| Compound | Space group | System | Method | Remark | Result | experimental value |
|---|---|---|---|---|---|---|
| ZrYNO2 | I2_12_12_1, #24 | at 12 GPa | HSE06 | - | computed smallest direct gap 4.103 eV; hole mass (harmonic mean over directions) 1.019 m_e | - |
| SnSrSb2O8 | C2/m, #12 | - | r2SCAN | - | computed smallest direct gap 2.318 eV | - |
| Hg2MgS3 | Cc, #9 | - | PBEsol+D3(BJ) | - | computed smallest direct gap 0.639 eV | - |
| NiCl2 | P2_1/c, #14 | on the lattice of PdCl2 | HSE06 | - | computed smallest direct gap 2.907 eV | unstrained NiCl2 (R-3m): band gap = 4.7 eV |
| C7H6ClNO2 | P-1, #2 | at 1.5 GPa | DD-r²SCANH | - | computed smallest direct gap 6.106 eV | - |
| As2O3 | R3m, #160 | - | r²SCAN+D3(BJ) | - | computed smallest direct gap 3.678 eV | As2O3 (monoclinic, P21/c): band gap = 4.0 eV |
| Bi2CdS4 | C2/m, #12 | - | RS-DDH | - | computed smallest direct gap 2.062 eV | - |
| Mg4CdHgS6 | P1 | - | evGW0@r²SCAN | - | computed smallest direct gap 3.768 eV | - |
| GaTlCl6 | C2, #5 | - | LDA | - | computed smallest direct gap 2.429 eV | - |
| antipolar orthorhombic ZrO2 | - | +1.5% shear strain between [010] and [001] | evGW@r²SCAN | - | computed smallest direct gap 5.821 eV | unstrained ZrO2 (monoclinic, P21/c): smallest direct gap = 5.3 eV (electron energy loss spectroscopy) |
| RuO4 | C2/c, #15 | +1% biaxial strain in the (001) plane | HSE06+D3 | - | computed smallest direct gap 3.937 eV; energy relative to the unstrained cell -0.086 meV/atom; mean in-plane stress, positive in tension 0.204 GPa | - |
| ordered In0.75Ga0.25Te | - | ultrathin sheet | LDA | - | computed smallest direct gap 1.278 eV | - |
| C18H8N4O2 | C2/m | - | r²SCAN+D3(BJ)-ATM | - | computed smallest direct gap 1.787 eV | - |
| C2Cl6Br5SeTa | Cmc21 | - | DSH | doubtful: the k-mesh, or the interpolation on it, may be too coarse | computed smallest direct gap 4.843 eV | - |
| TaYO4 | P-4m2, #115 | at 10 GPa | GW (G0W0 from LDA) | - | computed smallest direct gap 4.434 eV | TaYO4 (C2/c) at ambient pressure: band gap = 5.0 eV (transmittance) |
| HgN6 | P2_1/c, #14 | +1.5% biaxial strain in the (100) plane | PBEsol+D3(BJ) | - | computed smallest direct gap 2.528 eV | - |
| GaZnCuSe3 | Cm, #8 | - | HSE06 | - | computed smallest direct gap 0.450 eV | - |
| C5FeO5 | C2/c, #15 | at 6 GPa | HLE17 | - | computed smallest direct gap 3.440 eV | - |
| GeS2 | I-42d | +3% uniaxial strain along [001] | HSE06 | - | computed smallest direct gap 3.837 eV; energy relative to the unstrained cell 1.342 meV/atom; uniaxial stress, positive in tension 0.603 GPa | - |
| SOCl2 | P21/c | at 2 GPa | r²SCAN+D3(BJ) | - | computed smallest direct gap 3.882 eV | - |
| SnS | P21/m | - | rev-vdW-DF2 | - | computed smallest direct gap 0.927 eV | SnS (orthorhombic puckered-layer (Pmcn), Pnma): smallest direct gap = 1.28 eV (300 K, polarized reflection/transmission) |
| La2CdPtO6 | R-3 | +2.4% uniaxial strain along [1-100], other dimensions held | HSE06 | - | computed smallest direct gap 3.339 eV; energy relative to the unstrained cell 4.960 meV/atom; uniaxial stress, positive in tension 5.055 GPa | - |
| SnGa2GeO7 | Cm, #8 | - | r²SCANh | - | computed smallest direct gap 3.622 eV | - |
| Pb2SiO4 | Pnma, #62 | at 2.5 GPa | r2SCAN | - | computed smallest direct gap 3.634 eV | - |
| Ti2La2O7 | C2/m, #12 | - | HSE06 | - | computed smallest direct gap 5.777 eV | Ti2La2O7 (monoclinic perovskite, P21): band gap = 3.8 eV |
| Sc2Sr2Se5 | Ima2, #46 | - | GW (G0W0 from r²SCAN) | - | computed smallest direct gap 2.797 eV | - |
| SiH4 | C2/c | at 4 GPa | vdW-DF3-opt1 | - | computed smallest direct gap 5.223 eV | - |
| ordered Hf0.5Ti0.5O2 | I-4m2, #119 | - | PBEsol | - | computed smallest direct gap 2.514 eV | - |
| La2YIn3S6 | C2/m | +1.5% biaxial strain in the (010) plane | HSE12 | - | computed smallest direct gap 2.539 eV | - |
| In3Al3As5Sb | P3m1 | on the lattice of In3Al3P5Sb | HSE06 | - | computed smallest direct gap 0.552 eV | - |
| C22H12N2O2S | P-1, #2 | at 1 GPa | DSH | - | computed smallest direct gap 2.065 eV | - |
| C6H2B2Cl2O4 | P-1 | at 6 GPa | LDA | - | computed smallest direct gap 3.240 eV | - |